First-principles data

filled skutterudite Ru4LaP12, -2.4% (111) biaxial strain, out-of-plane dimension fixed by DFT (PBEsol) => electronic DOS in a window of about ±0.4 eV centered on the Fermi energy 0.178 states/eV per atom, strain-induced change in total energy 25.35 meV per atom, average in-plane stress (tensile positive) -11.58 GPa
TiO2 (titanium dioxide) (P3_221), under biaxial strain of -2.4% in the (11-20) plane by DFT (PBEsol) => static relative permittivity 8.2; vs measured: unstrained TiO2 (rutile, P42/mnm): static permittivity 173 (single crystal, along the principal crystal axis)
TiAlCN (P4/mmm) by PET-OMat-S (machine-learned potential) (remark: without LO-TO splitting) => highest Γ-point phonon frequency 595 cm⁻¹
Sn2Ge2Se5S3, sheet by DFT (PBEsol) => electron band mass 0.36 mₑ
W2TiReS8 (P3m1), +2% uniaxial strain along [11-20] by PBE+D3(BJ) => avg. transverse strain εT -0.463 %
HgSb4 (P2_1/c) by DFT (PBE) (remark: without LO-TO splitting) => highest Γ-point phonon frequency 163 cm⁻¹
CuSbOSe (R3m) by SevenNet-l3i5 (machine-learned potential) => cell volume per atom 18.8 A^3/atom
ScLuSi2O7 (C2), under biaxial strain of +3% in the (001) plane by DFT (PBEsol) => strain-induced change in total energy 14.42 meV per atom, average in-plane stress (tensile positive) 6.521 GPa
Zn2Na2O3 (P2_1/c) by mBJ => harmonic average of the effective mass of holes over crystal directions 1.273 mₑ
CSiO4 (I4_1md), uniaxially strained by -1.2% along [110] by r2SCAN meta-GGA => harmonic average of the effective mass of holes over crystal directions 1.987 mₑ, strain-induced change in total energy 0.499 meV per atom, tension-positive uniaxial stress -1.182 GPa
Sr2GaTaO6 (strontium gallium tantalate) (I4/m), under biaxial strain of +1% in the (001) plane by HSE06@PBE => computed VBM–CBM gap 5.89 eV
wurtzite indium nitride (P6_3mc) by HSE06 hybrid DFT => computed VBM–CBM gap 0.72 eV; vs measured: band gap 0.7 eV (300 K, direct)
TiCl3 (titanium trichloride), nanosheet by HSE06 hybrid DFT => computed VBM–CBM gap 2.60 eV
MgHg2S2Se (I-4m2) by DFT (PBEsol) => density 6.167 g/cc, nearest-neighbor distance averaged over all atoms 2.521 Å, a 4.195 Å, c 17.40 Å, average Mg-site bond length (4 nearest neighbors) 2.457 Å
SnZrSe4 (P-3m1), under biaxial strain of +2.4% in the (0001) plane by PBE+D3(BJ) (remark: doubtful: the gap is so narrow that the bands may be inverted) => electron band mass 0.52 mₑ
2H-molybdenum ditelluride (P6_3/mmc), under biaxial strain of +1% in the (0001) plane by DFT-LDA => cell volume per atom 25.1 A^3/atom; vs measured: unstrained MoTe2 (P63/mmc): volume 24.96 Å³/atom (diffraction)